InNbS₃ in P2₁/m, No. 11, +1% isotropic strain within the (100) plane by r2SCAN+D3(BJ) → volume 19.8 Å³ per atom
In₇Te in Fm3̄m, No. 225 by PET-OMat-S (machine-learned potential) → volume 29.0 Å³ per atom
Zn₂BiI in P4/mmm, No. 123 by PET-OMat-S (machine-learned potential) → volume 27.1 Å³ per atom
MgGa₂SnN₄ in Fmm2, No. 42 by DFT-HSE06 → volume 12.5 Å³ per atom
Ba₂UPbO₆ in Fm3̄m, No. 225 by DFT-PBEsol → volume 17.7 Å³ per atom
PSF₃ in Pmn2₁, No. 31, pressure: 8 GPa by rev-vdW-DF2 → volume 13.6 Å³ per atom
Sn₂GeSiP₄ in I4̄, No. 82 by DFT-r2SCAN → volume 22.2 Å³ per atom
La₂AlSi in Amm2, No. 38, -1.5% isotropic strain within the (010) plane by DFT-PBEsol → volume 25.8 Å³ per atom
C10H8N2S in P-1, at 1.5 GPa by DFT (LDA) → volume 8.5 Å³ per atom [experiment: C10H8N2S (P-1) at ambient pressure: volume = 10.49 Å³/atom (120 K, diffraction)]
TiW₃S₇Se in P3m1, No. 156 by r2SCAN+D3(BJ) → volume 18.5 Å³ per atom
Cu2UF6 in P321 by SevenNet-0 (machine-learned potential) → volume 12.9 Å³ per atom
TaPt₆Ga in P4/mmm, No. 123 by DFT-r2SCAN → volume 15.4 Å³ per atom
Rh2AlIn in P-3m1 by MACE-MPA-0 (machine-learned potential) → volume 15.3 Å³ per atom
FeSe in P6₃/mmc, No. 194 by MACE-MPA-0 (machine-learned potential) → volume 16.0 Å³ per atom [experiment: volume = 17.06 Å³/atom (diffraction)]
C₄H₁₁NO₂S in Pmn2₁, No. 31 by r2SCAN+D3(BJ)-ATM → volume 8.6 Å³ per atom [experiment: volume = 8.89 Å³/atom (100 K, diffraction)]
V₄Mn in I4/m, No. 87 by DFT-HSE06 → volume 12.4 Å³ per atom